Rh2FeS4 (space group Fd-3m) by DFT (r2SCAN) => volume 16 Å³ per atom
Co4Mn (space group I4/m) by PET-OMat-S (machine-learned potential) => volume 11 Å³ per atom
Mo4Cr5 (space group I4/mmm) by SevenNet-0 (machine-learned potential) => volume 14 Å³ per atom
ZrHf3S8 (space group R-3m) by HSE06+D3 => volume 23 Å³ per atom
RhAg2I6 (space group R-3) by DFT (LDA) => volume 29 Å³ per atom
AuCd2GaO4 (space group Aem2) by DFT (r2SCAN) => volume 15 Å³ per atom
Sc8Sn2SeS5 (space group Immm) by HISS => volume 20 Å³ per atom
In3P2As (space group Pmn2_1) by DFT (PBEsol) => volume 26 Å³ per atom
Ga3Al2P2As3 (space group Cm) by PET-OMAD-S+D3(BJ) (machine-learned potential) => volume 21 Å³ per atom
Sn3Hf2S9Se (space group Cm) by PET-MAD-S 1.6+D3(BJ) (machine-learned potential) => volume 23 Å³ per atom
stannic oxide (space group C2/m) by hybrid DFT (HSE06) => volume 13 Å³ per atom; vs experiment: SnO2 (P42/mnm): volume = 11.91 Å³/atom (diffraction)
BeHg4STe4 (space group Cm) by DFT (r2SCAN) => volume 31 Å³ per atom
Fe4Ca4P4CN3 (space group I4mm) by PET-OMat-S (machine-learned potential) => volume 14 Å³ per atom
CdPb2O2Cl2 (space group C2/m) by r2SCAN+rVV10 => volume 21 Å³ per atom
Pd2AsSe (space group P2_1/c) by DFT (r2SCAN) => volume 18 Å³ per atom
SnSr2Ba3S6 (space group C2) by DFT (r2SCAN) => volume 30 Å³ per atom
Mn2SrBaF12 (space group R-3m) by DFT (PBEsol) => volume 13 Å³ per atom
AlInBSb3 (space group Cm) by SevenNet-l3i5 (machine-learned potential) => volume 27 Å³ per atom
Hf3Pb (space group Pm-3m) by DFT (r2SCAN) => volume 22 Å³ per atom
Os2WMo3Te8 (space group P1) by PET-OMAD-S (machine-learned potential) => volume 25 Å³ per atom
Zn2HfSc (space group P4/mmm) by SevenNet-l3i5 (machine-learned potential) => volume 18 Å³ per atom
Au2Sr4BaO8 (space group I4/mmm) by hybrid DFT (HSE06) => volume 16 Å³ per atom
InPd5Se (space group P4/mmm) by PET-MAD-S 1.6 (machine-learned potential) => volume 17 Å³ per atom
GaMoO4 (space group I4_1md) by DFT (r2SCAN) => volume 11 Å³ per atom